Computed values

Compound, Space group, Case, experiment, Theory, Remark, Cell volume per atom [Å³ per atom]
NaYSSe, R3m, -, -, optB88-vdW, -, 24.1
triclinic C₂₀H₁₆Br₂, "P1̄, no. 2", at p = 3 GPa, "C20H16Br2 (P-1) at ambient pressure: volume 10.60 Å³/atom (133 K, diffraction)", r²SCAN+D3(BJ)+SOC, -, 8.8
monoclinic Bi₂TaSbO₈, "P2/c, no. 13", -, -, DFT (PBEsol), -, 15.7
tetragonal Au₂CdGeS₄, "I4̄2m, no. 121", -, -, HSE06 hybrid DFT, -, 22.7
orthorhombic intermetallic SnPd₄In, "Cmmm, no. 65", -, -, DFT (PBEsol), -, 16.3
monoclinic In₂Zr₂Se₃S₃, "Pm, no. 6", -, -, DFT (PBEsol), -, 23.1
orthorhombic MnNF, "Pmn2₁, no. 31", at p = 2 GPa, -, r2SCAN meta-GGA, -, 9.8
tetragonal intermetallic Ca₂V₂Ni₁₁Pd, "I4/mmm, no. 139", at p = 6 GPa, -, DFT (PBEsol), -, 11.9
Sr2AgO2Cl, R-3m, -, -, DFT (PBEsol), -, 21.7
orthorhombic titanium vanadium nitride Ti₃VN₂, "Imma, no. 74", -, -, DFT (PBEsol), -, 11.6
tetragonal intermetallic NbTiPt₆, "P4/mmm, no. 123", -, -, MACE-MPA-0 (machine-learned potential), -, 15.7
hexagonal Sc₄ZnC₂Pb, "P6̄m2, no. 187", -, -, r2SCAN meta-GGA, -, 18.1
monoclinic intermetallic SrLaAgZn, "Pm, no. 6", -, -, PET-MAD-S 1.6 (machine-learned potential), doubtful: it relaxed to a cell whose proportions differ from the given one's by over 8%, 29.2
CsGeBiI6, P312, -, -, HSE06 hybrid DFT, -, 51.9
monoclinic Cs₂UO₂Cl₄, "C2/m, no. 12", +3% (010) biaxial strain, unstrained Cs2UO2Cl4 (C2/m): volume 29.24 Å³/atom (diffraction), PET-OMat-S+D3(BJ) (machine-learned potential), -, 30.4
ε-Ti2N, P42/mnm, -, volume 12.37 Å³/atom (diffraction), HSE06 hybrid DFT, -, 12.1